DFT results

crystal & symmetry & case & method & theoretical bandgap energy [eV] & observed \\
\hline
LuF3 (lutetium fluoride) & P-3c1, trigonal & under uniaxial strain of +1.2% in the [0001] direction & HSE06@PBE & 10.74 & - \\
InGa3Al2P6 (indium gallium aluminum phosphide) & Pm, monoclinic & under uniaxial strain of +1.5% in the [010] direction & GW (G0W0 from PBE) & 2.16 & - \\
Ni3Pd intermetallic & Fm-3m, cubic & pressurized to 2.5 GPa & DFT-PBEsol & 0.00 & - \\
cubic HfO2 & Fm-3m & - & GW (G0W0 from PBE) & 5.21 & HfO2 (P21/c): band gap = 5.9 eV \\
NiCo2Si2 (nickel cobalt silicide) & P3m1, trigonal & cell parameters taken from NiCo2Ge2 & WC & 0.00 & - \\
Sr2Hf2O5Te & I422, tetragonal & pressurized to 4 GPa & GLLB-SC & 3.41 & - \\
Ta2NbCN2 & Pm, monoclinic & under uniaxial strain of +2.25% in the [010] direction & DFT-PBEsol & 0.00 & - \\
ordered Ge0.25Si0.75 & P-4m2, tetragonal & - & GW (G0W0 from PBEsol) & 0.79 & - \\